HgC2NH2I2 (P-1): theory against experiment

Volume
- experiment: 22.31 Å³/atom (293 K, diffraction)
- experiment: 21.60 Å³/atom (100 K, diffraction)
- calculated, r2SCAN+rVV10: 21.35 Å³/atom